{"compound": "NaTl2AlF6", "space_group": "Fm-3m", "system": "(110) facet, slab thickness = 5.9 Å", "method": "hybrid DFT (HSE06)", "mean distance to the nearest neighbour [Å]": 2.018, "distance between the film's outermost nuclei [Å]": 5.071, "shortest distance between two atoms [Å]": 1.796}
{"compound": "NbRuCo4", "space_group": "F-43m", "system": "iridium on the cobalt site (IrCo), 1/16 substitution", "method": "DFT (r2SCAN)", "lattice constant a [Å]": 6.707, "mean distance from the doped site to its 6 nearest neighbours [Å]": 2.446, "change in volume per atom [%]": 1.935}
{"compound": "Co2Pt2Ni5", "space_group": "C2/m", "method": "DFT (r2SCAN)", "net moment [μB per atom]": 0.94}
{"compound": "LaRhIn", "space_group": "P-62m", "system": "(10-10) facet, slab thickness = 6.5 Å", "method": "PET-OMat-S (machine-learned potential)", "surface energy [J/m²]": 0.87}
{"compound": "TiHf4NbC6", "space_group": "P3m1", "method": "MVS", "density of states within about 0.4 eV of the Fermi level [states/eV per atom]": 0.176}
{"compound": "Rb2CaSn2Se4", "space_group": "C2/m", "method": "HSE12s", "calculated band gap [eV]": 1.12}
{"compound": "IrRh", "space_group": "P4/mmm", "system": "neutral B interstitial, 32-atom cell, Ir-rich", "method": "OFR2", "remark": "doubtful: it includes the strain energy of another functional's geometry", "defect formation energy [eV]": 0.19}
{"compound": "In2PAs", "space_group": "Pca2_1", "system": "neutral arsenic-on-indium antisite (AsIn) (next to 1 As and 3 P), 32-atom simulation cell", "method": "DFT (r2SCAN)", "mean outward shift of the defect site's first shell of neighbours [Å]": -0.088, "largest shift of a host atom [Å]": 0.374}
{"compound": "Ti2Pt3Cu3", "space_group": "R32", "system": "(10-10) facet, slab thickness = 4.0 Å", "method": "r2SCAN+rVV10", "work function [eV]": 4.42}
{"compound": "LaScPd2", "space_group": "P4/mmm", "method": "DFT (LDA)", "remark": "doubtful: it includes the strain energy of another functional's geometry", "energy of formation [eV per atom]": -0.76}
{"compound": "Ti2NbPd9", "space_group": "P4/mmm", "system": "neutral Pd vacancy (site 3 of 4), 48-atom cell, from the pure elements", "method": "DFT (r2SCAN)", "defect formation energy [eV]": 2.16}
{"compound": "monoclinic HfO2", "space_group": "P2_1/c", "system": "(110) facet, slab thickness = 3.6 Å", "observed": "bulk HfO2 (monoclinic, P21/c): smallest direct gap = 5.61 eV (powder, 300 K, diffuse reflectance)", "method": "HSE12", "calculated smallest direct gap [eV]": 5.993}